Computed values

VMoC2 in P-3m1, (10-10) slab, 5.0 Å slab / HLE17 / density of states within about 0.2 eV of the Fermi level 0.519 states/eV per atom
Zn2HgSe3 in Cc / hybrid DFT (HSE06) / formation energy -0.68 eV/atom
L21 GaMnCo2, Ni replacing Co (NiCo), 1-in-16 replacement / DFT (PBEsol) / density of states within about 0.4 eV of the Fermi level 0.646 states/eV per atom / spin polarisation near the Fermi level 57.12 % / net spin moment of the cell 33.48 μB / largest spin moment on one atom 2.712 μB
wurtzite cadmium(II) oxide in P6_3mc / hybrid DFT (HSE06) / formation energy -1.03 eV/atom [observed: CdO (fcc, Fm-3m): formation enthalpy -258.2 kJ/mol (298 K)]
ZnCdMgSe3 in P6_3mc, (10-10) slab, 7.2 Å slab / DFT (r2SCAN) / electron affinity 3.76 eV
copper zinc tin sulfide (Cu2ZnSnS4) in I-42m, Ge replacing Zn (GeZn), 1-in-4 replacement / HISS / calculated widest gap near the Fermi level 1.077 eV / calculated gap between filled and empty levels 1.077 eV
monoclinic zinc molybdate, W replacing Mo (WMo), 1-in-4 replacement / LAK / calculated widest gap near the Fermi level 2.747 eV / calculated gap between filled and empty levels 2.747 eV [observed: ZnMoO4 (P2/c): optical gap 3.17 eV (at an unstated temperature, by optical absorption, on a powder of microcrystals)]
Ru5Ni2 in R-3m, (11-20) surface, 4.0 Å film / hybrid DFT (HSE06) / calculated band gap 0.00 eV
CuNiYMg in F-43m, (110) slab, 6.9 Å slab / DFT-LDA (remark: doubtful: it includes the strain energy of another functional's geometry) / surface energy 1.52 J/m2
MoV in Pmmn / HISS / density of states within about 0.2 eV of the Fermi level 0.631 states/eV per atom
Sn2CdMgO6 in R3 / DFT (PBEsol) / formation energy -1.86 eV/atom
HgBe3Te2S2 in Cmm2 / DFT-LDA / hole mass (harmonic mean over directions) 0.234 m_e
cobalt digermanide (CoGe2) in Fm-3m / PET-OMat-S (machine-learned potential) / volume 15.1 Å³/atom
Y2CSe in R-3m / DFT-LDA / calculated band gap 0.00 eV
Hf2AlC MAX phase in P63/mmc, (11-20) surface, 8.1 Å film / DFT (PBEsol) / surface energy 2.51 J/m2
Ga2PBi in I-42d, neutral Bi-site vacancy (VBi), supercell of 32 atoms / DFT (PBEsol) / calculated gap between filled and empty levels 0.000 eV
Ag4Pd5Pt in P4/mmm, (110) slab, 5.9 Å slab / HSE12s / density of states within about 0.2 eV of the Fermi level 0.462 states/eV per atom
AlCuNiZr in P-6m2, (11-20) slab, 6.2 Å slab / EAM (force field) / surface energy 1.44 J/m2
Al3Pd2Sc3Si in P31m, neutral Pd-on-Sc antisite (PdSc), supercell of 54 atoms / r2SCAN+D3(BJ)-ATM / density of states within about 0.4 eV of the Fermi level 0.412 states/eV per atom
Nb3N2 in R-3c, neutral Nb-site vacancy (VNb), supercell of 40 atoms / DFT (PBEsol) / density of states within about 0.4 eV of the Fermi level 0.388 states/eV per atom
Ag2PdF5 in P-1, neutral Ag-site vacancy (VAg), vs. pure elements, 32 atoms/cell / r2SCAN+D3(BJ)-ATM / formation energy 0.74 eV
Cd4NaAs3 in R-3m, Mg replacing Cd (MgCd) (3-fold site), 1-in-16 replacement / DFT (r2SCAN) / substitution energy -1.03 eV
Sc2Sb2Se3Te3, Pb replacing Sb (PbSb) (3-fold site) in a sheet, 25% Pb doping / WC (remark: doubtful) / work function 5.06 eV
BaAs2P in C2/m / PET-OMat-S (machine-learned potential) / formation energy -0.62 eV/atom